Computed values

Q: What does r2SCAN give for a (01-14) slab of strontium monoxide (P-3m1) (remark: on (01−14), C next to Sr, H to O)?
A: The energy of CH4's fragments side by side in r2SCAN is -0.13 eV.

Task: estimate the PBEsol result for a (10-16) slab of BeNi2Ta (P63/mmc) (non-spin-polarized).
Answer: surface energy 2.95 J/m2

Q: What does r2SCAN give for Nd2Li2Ge3 (Cmcm)?
A: The volume is 20.6 Å³/atom.
As measured, Nd2Li2Ge3 (Cmcm) has a volume of 20.30 Å³/atom (200 K, diffraction).

Q: What does r2SCAN give for a (001) slab of Au2Cu (I4/mmm)?
A: The surface energy is 0.84 J/m2.

Task: estimate the r2SCAN+rVV10 result for MgCu2GeSe4 (Pmn21).
Answer: energy of formation -0.56 eV/atom

Task: estimate the r2SCAN result for cubic NaTaO3 (Pm-3m).
Answer: bulk modulus 213 GPa

Task: estimate the r2SCAN+rVV10 result for AgHg3InTeS4 (P1).
Answer: volume 26.6 Å³/atom

Task: estimate the r2SCAN result for GaHf3C (Cmcm).
Answer: net moment 0.00 μB/atom

Q: What does r2SCAN give for AlSc8Ba16Li8Si15 (P1) (remark: the magnetic order is undecided)?
A: The net moment is 0.02 μB/atom.

Q: What does HSE06 give for Nd3Si6N11 (P21/c) (remark: 4f levels left out)?
A: The calculated band gap is 3.67 eV.

Q: What does r2SCAN give for Ru3Pt2ZnO12 (P-421m)?
A: The net moment is 0.00 μB/atom.

Q: What does HSE06 give for WLaBaLiO6 (P21)?
A: The calculated band gap is 4.75 eV.

Task: estimate the LDA result for ScHf5Pd16Si7 (I4mm).
Answer: bulk modulus 209 GPa

Q: What does r2SCAN give for TiSO6H2 (P21/c)?
A: The density is 2.62 g/cm³, the energy above competing phases is 76 meV/atom and the cohesive energy is 4.74 eV/atom.
In the lab, TiSO6H2 (orthorhombic, P212121) shows a density of 2.71 g/cm³.

Q: What does r2SCAN+rVV10 give for Ga3In3As2Se6 (Pm)?
A: The net moment is 0.00 μB/atom.

Task: estimate the r2SCAN+U result for CrLiSi2O6 (P21/c).
Answer: net moment 0.00 μB/atom

Task: estimate the r2SCAN result for NiFeGe (F-43m) (elements: metals).
Answer: energy of the cheapest swap of two unlike atoms 0.79 eV

Task: estimate the PBEsol result for a (20-3) slab of Zr3Sc7K3S15 (Cm).
Answer: surface energy 0.51 J/m2

Task: estimate the r2SCAN result for a (010) slab of MoGdN3 (C2/c).
Answer: surface energy 1.08 J/m2

Q: What does r2SCAN give for a (001) slab of SnRu2Zr3La2Te (P4/nmm)?
A: The surface energy is 0.37 J/m2.

Task: estimate the r2SCAN+rVV10 result for In7GdTeSe19 (P21).
Answer: density 5.28 g/cm³, energy above competing phases 93 meV/atom and cohesive energy 3.27 eV/atom

Q: What does r2SCAN give for CeThO4 (R-3m)?
A: The energy of formation is -3.95 eV/atom.

Q: What does r2SCAN give for ReMn15N16 (Im-3m)?
A: The net moment is 0.06 μB/atom.

Q: What does r2SCAN+rVV10 give for AgNaCsSb (P-3m1)?
A: The shear modulus is 14 GPa and the Young's modulus is 33 GPa.